First-principles data

DFT (r2SCAN) predicts that orthorhombic K2Mg3Te4 (C222) has an electronic permittivity of 4.60.

DFT (r2SCAN) predicts that triclinic BiO4Ta (0 0 1) (P-1) has a surface energy of 0.74 J/m².

DFT (r2SCAN) predicts that monoclinic O6PbTa2 (0 0 1) (C2/c) has a surface energy of 0.80 J/m².

r2SCAN+U gives orthorhombic AlBNiO4 (1 2 1) (Pnma) a surface energy of 1.65 J/m².

DFT (r2SCAN) predicts that ThNF (R-3m) has a shear modulus of 67 GPa and a Young's modulus of 174 GPa.

phonons at Γ and the response to a field (r2SCAN) gives orthorhombic AsCdPZn (P212121) (temperature: 600, bands: hse06, carriers: holes, doping: 19) a static permittivity, as AMSET was given it of 23.4 and a polar phonon's effective energy of 20 meV.

DFT (r2SCAN) predicts that hexagonal N3PtZr4 (P63/mmc) has a shear modulus of 94 GPa and a Young's modulus of 246 GPa.

r2SCANh gives orthorhombic AgBa2LaO12Ti4 (Amm2) an energy of formation of -3.22 eV per atom.

linear response in r2SCAN gives B2 InLa (spin-orbit: if heavy) an electron-phonon coupling λ of 0.25.

r2SCAN, from the Fermi surface predicts that hexagonal Cu2LiSn (P63/mmc) has a mean plasma frequency of 6.14 eV.

When LiO (P63/mmc) is measured, the highest zone-centre phonon is 788 cm⁻¹ (powder, Raman). r2SCAN, harmonic gives monoclinic LiO (C2/m) (element: O) a lowest optical phonon at Γ (negative if imaginary) by r2SCAN of 248 cm⁻¹, a highest phonon at Γ without the LO shift by r2SCAN of 566 cm⁻¹, a lowest phonon among the waves that double the cell (negative if imaginary) by r2SCAN of 28 cm⁻¹, a most imaginary phonon (negative, or 0 if there is none) by r2SCAN of 0 cm⁻¹, a top of the phonon spectrum by r2SCAN of 607 cm⁻¹ and a mean phonon frequency by r2SCAN of 357 cm⁻¹.

r2SCAN, from the optical spectrum predicts that tetragonal As4CsFe4Na (P4/mmm) has a plasma energy of the free electrons of 2.49 eV.